| Compound | Symmetry | Case | Method | Remark | Result | observed |
|---|---|---|---|---|---|---|
| Rb6Al3H4F11 | #111 | - | r²SCAN | - | ΔHf -2.6 eV/atom | - |
| Mg22SnTe24 | #111 | - | r2SCAN+rVV10 | - | shear modulus 13 GPa; Young's modulus E 35 GPa | - |
| SrSc2O4 | Pnma | - | r²SCAN | - | shear modulus 90 GPa; Young's modulus E 227 GPa | - |
| Pb8La4V5S22 | #2 | - | r2SCAN+rVV10 | - | net magnetic moment μ 0.0 μB per atom | - |
| MnTi3O8 | #12 | - | r2SCAN+U | the magnetic order is undecided | net magnetic moment μ 0.2 μB per atom | - |
| BaAu2O4 | #65 | - | the study of doping limits (r2SCAN, against HSE06's band edges) | - | p-type pinning energy relative to the VBM 0.82 eV; EC − EF at the n-type doping limit -0.09 eV | - |
| HfZrN2 | P63/mmc | - | r²SCAN | - | incompressibility 263 GPa | - |
| Ta3Ru8Al5 | I4/mmm | - | r²SCAN | - | average formation energy E_f for a vacancy set 3.10 eV | - |
| Ga2S3 | P-3m1 | - | r2SCAN+rVV10 | - | volume 20 Å^3/atom | Ga2S3 (Cc): volume = 21.34 Å³/atom (294 K, diffraction) |
| Mg2SeS | #166 | - | r2SCAN+rVV10 | - | incompressibility 74 GPa | - |
| SrCa2F6 | #139 | - | r²SCAN | - | ΔHf -4.2 eV/atom | - |
| TlNbO3 | Fd-3m | (331) surface | GGA-PBEsol | - | surface energy 0.7 J/m2 | - |
| Rb5Li4CuMg2Zn3TeS9 | #1 | - | r2SCAN+rVV10 | - | net magnetic moment μ 0.0 μB per atom | - |
| TiSi2(BH4)4F8 | #216 | - | HSE | - | calculated band gap 5.4 eV | - |
| Nd2Se3 | #62 | - | r²SCAN | - | shear modulus 35 GPa; Young's modulus E 88 GPa | - |
| Ge2WO2F6 | #7 | - | r2SCAN+rVV10 | - | incompressibility 22 GPa | - |
| Ni2Ga3 | P3m1 | - | r²SCAN | - | incompressibility 138 GPa | - |
| BiAl(BO3)2 | #167 | - | HSE | - | calculated smallest valence-to-conduction band separation at the same k-point 5.54 eV; calculated band gap with SOC 4.45 eV | - |
| Li2CaMo6Se8 | P1 | - | r²SCAN | - | mass density 5.94 g cm⁻³; cohesive energy per atom 4.42 eV/atom | - |
| Li31Cu(CN2)16 | I-42m | - | r²SCAN | - | shear modulus 16 GPa; Young's modulus E 43 GPa | - |
| Cs24Sn7As2Te23 | #1 | (-111) surface plane | r²SCAN | - | surface energy 0.2 J/m2 | - |
| Ru3Ga | #12 | - | r²SCAN | - | volume 14 Å^3/atom | - |
| GdLuScH3O3 | #44 | - | r²SCAN | - | mass density 6.99 g cm⁻³; cohesive energy per atom 5.50 eV/atom | - |
| V36Au12C25 | #12 | - | r²SCAN | - | volume 11 Å^3/atom | - |